Computed values

1. Zn₂Ni₂TiSiO₈ (Imm2): CHGNet 0.3.0 (machine-learned potential) volume 10.4 Å³ per atom
2. TaNiSi (F-43m): DFT-PBEsol lattice constant a 5.611 Å
3. Sn2SiGeO8 (Pmmm): DFT-PBEsol hole mass (harmonic mean over directions) 1.669 m_e
4. Janus SnSSe (P3m1), sheet, 3 layers: PBE+D3(BJ) calculated band gap 0.63 eV [lab value: SnSSe (alloy, P-3m1): band gap 1.59 eV (nanostructure, diffuse reflectance)]
5. Pt₂HgSe₃ (P-3m1), Sb(Hg), 25% Sb doping: optB88-vdW density of states within about 0.4 eV of the Fermi level 0.220 states/eV per atom
6. Pb2Sn2SO3, sheet: DFT-PBEsol ionization potential 4.48 eV
7. Si₄Ge₃C (P-43m), C(Si)×, 32-atom simulation cell: DFT-PBE largest shift of a host atom 0.361 Å
8. Al₅P₄As (I-4), (100)-oriented surface, 4.4 Å slab: PBE+D3(BJ) ionization potential 5.15 eV